Crystal, Symmetry, System, Functional, Remark, V/N [A^3/atom], experiment
silver lanthanum tungstate, #82, uniaxial strain ∥ [110]: +1.5%, r²SCAN, -, 14.1, -
TaTi5, #189, -, GGA-PBEsol, -, 16.9, -
Ta, Im-3m, -, r2SCAN+SOC, -, 18.0, volume = 18.06 Å³/atom (diffraction)
Ag3YSb2, #164, -, GGA-PBEsol, -, 21.6, -
ordered PtGe0.5Sn0.5, #59, -, r²SCAN, -, 18.7, -
Ga2Ca2O5, #46, -2% isotropic strain within the (001) plane, GGA-PBEsol, -, 11.8, -
manganese aluminum, #221, +1.6% isotropic strain within the (001) plane, HSE, doubtful, 15.1, -
Fe2AlGe, Fmm2, -, PET-OMat-S (machine-learned potential), -, 11.8, -
Zr2GeC MAX phase, -, -, r²SCAN, -, 16.6, -
GaPtLaO6, #149, -, optB88-vdW, -, 13.7, -
ReW3O12, #8, -, PET-OMAD-S (machine-learned potential), -, 13.7, -
barium zirconate, #140, -, BLYP, -, 15.6, BaZrO3 (Pm-3m): volume = 14.73 Å³/atom (diffraction)